DFT (r2SCAN) run on MnAg4O2 (R-3m, No. 166) finished: net spin moment = 0.0 μB/atom
r2SCAN+rVV10 run on Ag2PbSiS4 (I-42m) finished: density ρ = 5.62 g/cm3, formation energy with respect to competing phases = 9 meV atom⁻¹, cohesive energy per atom = 3.85 eV per atom
DFT (r2SCAN) run on LuFe2 (P6_3/mmc, No. 194) finished: maximum atomic magnetic moment μ_max = 2.55 Bohr magnetons, magnetisation μ0M = 0.94 T, magnitude of the spin polarization at the Fermi level = 63 %, E(lowest non-FM order) − E(FM) = 28 meV per magnetic atom [expt.: LuFe2 (Fd-3m): ordered moment 1.69 μB (polycrystal, for Fe, 4.2 K, 57Fe spin-echo NMR), saturation moment per atom 0.99 μB (4.2 K, saturation magnetization)]
DFT (r2SCAN) run on Mg5Ag8 (I4/m, No. 87) finished: formation energy per atom = -0.1 eV per atom
r2SCAN+rVV10 run on EuHI (P4/nmm, No. 129) finished: calculated bandgap = 0.8 eV
r2SCAN+U run on Sr2Ca2Mn3O9 (Imm2) finished: calculated minimum direct band gap = 1.77 eV
DFT-PBE run on SrGa2SiSe6 (P1, No. 1) finished: volume = 28 Å³ per atom
DFT (r2SCAN) run on Hg2AuGaO4 (P2/m, No. 10) finished: charge-current spin polarization Pj (majority spin positive) = 0.0 %
DFT (r2SCAN) run on Mn2Co4GaP (P4/mmm, No. 123) finished: density ρ = 8.36 g/cm3, formation energy with respect to competing phases = 23 meV atom⁻¹, cohesive energy per atom = 4.28 eV per atom, DOS(EF) = 0.34 per eV per atom
DFT (r2SCAN) run on Y3NiAl2Si3 (Amm2, No. 38) finished: formation energy per atom = -0.7 eV per atom
DFT (r2SCAN) run on RbCu3PdO6 (P-3m1) finished: density ρ = 3.99 g/cm3, formation energy with respect to competing phases = 20 meV atom⁻¹, cohesive energy per atom = 3.85 eV per atom, DOS(EF) = 0.30 per eV per atom
r2SCAN+U run on KMnF3 (Cmcm, No. 63) finished: volume = 14 Å³ per atom [expt.: KMnF3 (Pm-3m): volume 14.65 Å³/atom (293 K, diffraction)]